First-principles data

DFT (PBEsol) gives tantalum pentoxide in No. 55 a mean atomic volume of 17.4 Å³/atom. As measured, Ta2O5 (Pmmm) has a volume of 12.73 Å³/atom (diffraction).

DFT-LDA predicts that Ge5Si11 in No. 6 (remark: doubtful: it includes the strain energy of another functional's geometry) has a heat of formation of 0.02 eV/atom.

DFT (PBE) gives V3Bi3N8 in No. 6 (-2.4% [100] uniaxial strain) a mean atomic volume of 17.2 Å³/atom.

DFT-LDA predicts that a two-dimensional structure of bismuth sulfide has an EA of 5.56 eV.

MACE-MPA-0 (machine-learned potential) gives rutile SnO2 in P42/mnm (started as Imma) a mean atomic volume of 12.5 Å³/atom. In experiments on SnO2 (P42/mnm), the volume is 11.92 Å³/atom (diffraction).

RPBE gives InAlAs2 in Amm2 a DOS within ~0.2 eV of E_F of 0.572 states/eV per atom and a mean Fermi velocity ⟨v_F⟩ of 6.024 10⁵ m/s.

PET-MAD-S 1.6 (machine-learned potential) gives TaSi in No. 65 a G_H of 89.84 GPa, an isotropic Young's modulus in the Voigt–Reuss–Hill (VRH) scheme of 228.9 GPa, a Poisson's ratio ν_H in the Hill approximation of 0.274, a polycrystalline longitudinal elastic wave velocity v_l of 5.112 km/s, a shear sound speed (polycrystalline) of 2.853 km/s and a Debye temperature from elastic constants of 377.5 K.

DFT (PBEsol) gives WNb in No. 65 a mean atomic volume of 16.4 Å³/atom.

PBEsol+D3 gives Cd2SSe in P-4m2 (+2% uniaxial strain along [100]) (remark: without LO-TO splitting) a highest-frequency Γ mode without LO–TO splitting of 271 cm^-1.

DFT (PBE) predicts that AlSc3N4 in No. 65 has a Debye temperature from elastic constants of 889.6 K.

rev-vdW-DF2 gives WO2 in P63/mmc a second-order elastic constant C33 of 94.17 GPa and a second-order elastic constant C44 of 14.73 GPa.

DFT (PBEsol) predicts that iron(III) tantalate in No. 35 (remark: not the ground state) has a heat of formation of -2.13 eV/atom.

PBE+D3(BJ) predicts that TiZrN2I2 in No. 25 (-2.4% [100] uniaxial strain) has a longest center-to-vertex distance in the I coordination polyhedron of 3.180 angstrom and an average transverse strain of 0.599 %.

PBE+D3(BJ) predicts that Be2BiCl in P3m1 has a mean atomic volume of 20.3 Å³/atom.

MEAM (force field) gives iron palladium in No. 166 a second-order elastic constant C44 of 30.84 GPa.

PBE+D3 gives EuGe2-type barium disilicide a DOS within ~0.2 eV of E_F of 0.263 states/eV per atom.

DFT (PBE) gives β-titanium (remark: doubtful: the cell is unstable against strain in DFT) a second-order elastic constant C11 of 95.32 GPa, a second-order elastic constant C12 of 114.9 GPa and a second-order elastic constant C44 of 39.03 GPa.

PBE+D3(BJ) predicts that Mo2SSe2Te in No. 156 (under biaxial strain of -0.8% in the (0001) plane) has a lattice parameter a of 3.270 angstrom, a length of lattice vector c of 12.86 angstrom, a ρ of 7.105 g cm⁻³, an average nearest-neighbor distance of 2.517 angstrom, a minimum distance from Mo to its nearest neighbors of 2.419 angstrom and a longest center-to-vertex distance in the Mo coordination polyhedron of 2.696 angstrom.

HSE06@PBE predicts that NbKS3 in No. 160 (+0.75% [0001] uniaxial strain) has a calculated minimum direct band gap of 2.519 eV.

SevenNet-0 (machine-learned potential) gives ZrSiC2 in No. 186 a mean atomic volume of 13.4 Å³/atom.

RPBE gives Al3InN4 in No. 156 a calculated minimum direct band gap of 1.499 eV.

SevenNet-l3i5 (machine-learned potential) predicts that tantalum arsenide in No. 109 has a bulk modulus of 189 GPa.

DFT (PBEsol) predicts that Hg2SSe in P-4m2 has a mean atomic volume of 26.6 Å³/atom.

DFT-LDA predicts that a two-dimensional structure of VSnS2Se2 (in the SnHfS2Se2 lattice) has a DOS within ~0.2 eV of E_F of 0.575 states/eV per atom, a spin polarization near the Fermi level of 6.15 % and a largest atomic spin magnetic moment of 0.266 μB.

DFT (PBEsol) predicts that Mn6SiSnC2 in No. 123 (under biaxial strain of +2.4% in the (001) plane) has a relative change in the (001) interplanar spacing of -1.159 %.

WC predicts that 2H-silicon carbide (-0.5% [0001] uniaxial strain) has a frequency of the lowest Γ-point optical mode (negative values denote imaginary frequencies) of 253.7 cm^-1.

DFT (PBEsol) gives AgReO4 in I41/a a lattice parameter a of 5.341 angstrom, a length of lattice vector c of 11.32 angstrom, a ρ of 7.366 g cm⁻³ and an average nearest-neighbor distance of 1.874 angstrom. In the lab, it shows a = 5.35 Å (scheelite type) and a density of 7.05 g/cm³ (298 K).

DFT (PBEsol) gives Ti3SrBa2O9 in No. 99 (under biaxial strain of +2.4% in the (001) plane) (remark: doubtful) a directional harmonic mean hole mass ⟨1/m_h*⟩⁻¹ of 1.188 m_e.

HSE06@PBE predicts that SnCdMgGeO6 in No. 146 (-1% [1-100] uniaxial strain) has a calculated minimum direct band gap of 3.252 eV.

DFT (PBEsol) gives Pt3Co3Mn2 in No. 25 (in the Mn2Co3Ni3 lattice) a net magnetic moment μ of 0.76 μB/atom.

r2SCAN meta-GGA gives NbTaCN in No. 8 (-1.2% [100] uniaxial strain) a DOS within ~0.2 eV of E_F of 0.506 states/eV per atom and a mean Fermi velocity ⟨v_F⟩ of 3.478 10⁵ m/s.

DFT (PBE) predicts that willemite-II silicon nitride (-1.2% [111] uniaxial strain) has a lattice parameter a of 6.471 angstrom, a ρ of 3.438 g cm⁻³, an average nearest-neighbor distance of 1.748 angstrom, a minimum distance from Si to its nearest neighbors of 1.747 angstrom, a longest center-to-vertex distance in the Si coordination polyhedron of 1.756 angstrom and an average transverse strain of 0.212 %. In the lab, unstrained Si3N4 (phase not stated) shows a density of 3.1 g/cm³ (bulk).